Computed values

According to r²SCAN, monoclinic Al<sub>3</sub>In<sub>2</sub>N<sub>4</sub>Sb (Cm, no. 8) has a calculated energy band gap of 0.0 eV.

At the GGA-PBEsol level, rhombohedral CdEu<sub>4</sub>STe<sub>4</sub> (R3m, no. 160) shows a calculated energy band gap of 0.0 eV.

According to DD-RSH-CAM, Al2PAs (Pmc21) has a calculated energy band gap of 2.4 eV.

According to GGA-PBEsol, tetragonal Ag<sub>2</sub>ScSb (P4/mmm, no. 123) has a calculated energy band gap of 0.0 eV.

At the evGW@r2SCAN level, orthorhombic AlIn<sub>4</sub>PAs<sub>4</sub> (Imm2, no. 44) (pressurized to 3 GPa) shows a calculated energy band gap of 1.3 eV.

According to DSH, rhombohedral Cd<sub>2</sub>STe (R3m, no. 160) has a calculated energy band gap of 1.2 eV.

According to r²SCAN, trigonal Hg<sub>5</sub>MgSe<sub>4</sub>Te<sub>2</sub> (P31m, no. 157) has a calculated energy band gap of 0.0 eV.

At the GGA-PBEsol level, orthorhombic Zr<sub>2</sub>HfSc (Cmmm, no. 65) shows a calculated energy band gap of 0.0 eV.

According to WC, cubic AlGa<sub>3</sub>N<sub>4</sub> (P-43m, no. 215) has a calculated energy band gap of 2.4 eV. In the lab, AlGa3N4 (alloy, P63mc) shows a band gap of 3.95 eV (film, 106 nm, 300 K, spectroscopic ellipsometry).

According to LDA (VWN), monoclinic Ca<sub>6</sub>S<sub>5</sub>Se (C2/m, no. 12) has a calculated energy band gap of 2.1 eV.

At the r2SCAN0+SOC level, rhombohedral AlGa<sub>2</sub>BAs<sub>4</sub> (R3m, no. 160) shows a calculated energy band gap of 1.6 eV.

According to PBEsol+D3(BJ), GaAl5N4P2 (P3m1) has a calculated energy band gap of 0.0 eV.